First-principles data

BaLa2O4 (Pnma)
functional: hybrid DFT (HSE06)
calculated least direct gap: 4.66 eV
density: 6.36 g/cm³
energy above competing phases: 3 meV/atom

Al2O5V (Cmcm)
functional: hybrid DFT (HSE06)
calculated least direct gap: 2.25 eV

Bi3S6Y (R-3)
functional: hybrid DFT (HSE06)
calculated least direct gap: 2.36 eV
calculated band gap with spin-orbit coupling: 1.71 eV

ordered Bi2Se1.5S1.5 (R3m)
functional: HSE06+D3
calculated least direct gap: 0.70 eV
density: 7.45 g/cm³
energy above competing phases: 16 meV/atom

Al2GeMgN4 (Pmn21)
functional: hybrid DFT (HSE06)
calculated least direct gap: 4.88 eV
calculated band gap with spin-orbit coupling: 4.88 eV

NH3 (P212121)
functional: hybrid DFT (HSE06)
calculated least direct gap: 6.19 eV

KH (Fm-3m)
functional: hybrid DFT (HSE06)
calculated least direct gap: 4.50 eV

Ba4In2S5Te2 (P4/mbm)
functional: HSEsol
calculated least direct gap: 2.94 eV
calculated band gap with spin-orbit coupling: 2.74 eV
density: 5.25 g/cm³
energy above competing phases: -17 meV/atom

CuMg2GaS4 (I-42m)
functional: B3LYP
calculated least direct gap: 3.17 eV
calculated band gap with spin-orbit coupling: 3.16 eV
density: 2.99 g/cm³
energy above competing phases: 15 meV/atom

GeO8Ti3 (Immm)
functional: hybrid DFT (HSE06)
calculated least direct gap: 3.13 eV
density: 4.74 g/cm³
energy above competing phases: 45 meV/atom

Ca4O6Si (R-3c)
functional: hybrid DFT (HSE06)
calculated least direct gap: 5.98 eV

La2SrTe4 (I-42d)
functional: hybrid DFT (HSE06)
calculated least direct gap: 1.90 eV

AgAl3As2Te2 (P-4m2)
functional: hybrid DFT (HSE06)
calculated least direct gap: 1.67 eV
density: 4.63 g/cm³
energy above competing phases: 33 meV/atom

orthorhombic antimony(III) sulfide
functional: hybrid DFT (HSE06)
calculated least direct gap: 1.96 eV
measured: smallest direct gap 1.72 eV (single crystal, optical absorption)

SrAlTaO5 (C2/c)
functional: hybrid DFT (HSE06)
calculated least direct gap: 5.66 eV

orthorhombic MgGeN2 (Pna21)
functional: hybrid DFT (HSE06)
calculated least direct gap: 4.18 eV
calculated band gap with spin-orbit coupling: 4.17 eV
density: 4.43 g/cm³
energy above competing phases: -249 meV/atom
measured: density 4.41 g/cm³ (X-ray density, X-ray powder diffraction); MgGeN2 (Pna21): band gap 4.28 eV (film, optical transmittance)

ordered In0.75Al0.25Sb (P-43m)
functional: hybrid DFT (HSE06)
calculated least direct gap: 0.85 eV

InS6Sb3 (R3m)
functional: HSE06+D3
calculated least direct gap: 0.82 eV
density: 4.93 g/cm³
energy above competing phases: 72 meV/atom

As2Mg2Zn (P3m1)
functional: hybrid DFT (HSE06)
calculated least direct gap: 1.32 eV
calculated band gap with spin-orbit coupling: 1.02 eV
density: 4.35 g/cm³
energy above competing phases: 7 meV/atom

Zn2SiTe4 (I-4)
functional: hybrid DFT (HSE06)
calculated least direct gap: 1.80 eV
calculated band gap with spin-orbit coupling: 1.32 eV

forsterite (dimagnesium silicate)
functional: r2SCAN+rVV10
calculated least direct gap: 5.64 eV
measured: optical gap 7.5 eV (forsterite, single crystal, onset of absorption, possibly excitonic, band gap may be higher, optical transmission)

Zr3GeO8 (I-42m)
functional: hybrid DFT (HSE06)
calculated least direct gap: 5.95 eV

Cu2Se3SiTeZn (Cm)
functional: hybrid DFT (HSE06)
calculated least direct gap: 1.38 eV

Au4Mo5O17 (P-1)
functional: hybrid DFT (HSE06)
calculated least direct gap: 2.79 eV
density: 4.19 g/cm³
energy above competing phases: 98 meV/atom